r2SCAN+rVV10 gives HfGaCuS3 (space group Cmcm, no. 63) a calculated min. direct gap of 0.95 eV.

HSE predicts that Cs6SbTe5O11F7 (space group P-1, no. 2) has a calculated min. direct gap of 5.06 eV and a calculated Eg^SOC of 5.01 eV.

HSE06+D3 predicts that SnCdLiNaS4 (space group Pc, no. 7) has a magnetic moment of 0.00 μB/atom.

r²SCAN predicts that Hg2Rh2Sc (space group Cmmm, no. 65) (no spin) has an E_form of -0.40 eV atom⁻¹.

r²SCAN gives bixbyite In2O3 (space group Ia-3) a theoretical density of 7.04 g/cc, a formation energy with respect to competing phases of -519 meV/atom and a cohesive energy per atom of 4.51 eV atom⁻¹. When In2O3 (Ia-3) is measured, the density is 7.18 g/cm³ (bcc) and the cohesive energy is 4.46 eV per atom (heats of formation).

r²SCAN predicts that Cs2Ba3Mo3Re2O20 (space group I-42d) has an E_form of -2.46 eV atom⁻¹.

r²SCAN predicts that the (001) facet of IrPt4NiCu4Te11I4 (space group C2/m, no. 12) (slab: large) has a ΔE_H* (r2SCAN) of -0.30 eV, a ΔE_S* (r2SCAN) of -1.15 eV and a r²SCAN adsorption energy difference ΔE_H* − ΔE_S* of 0.85 eV.

HSE06+D3 gives cadmium hydroxychloride (space group R-3m, no. 166) an E_form of -1.14 eV atom⁻¹. Experimentally, Cd(OH)Cl (P63mc) has a formation enthalpy of -498 kJ/mol, or -1.29 eV/atom (powder, 298 K, observed value from the National Bureau of Standards thermochemical tables).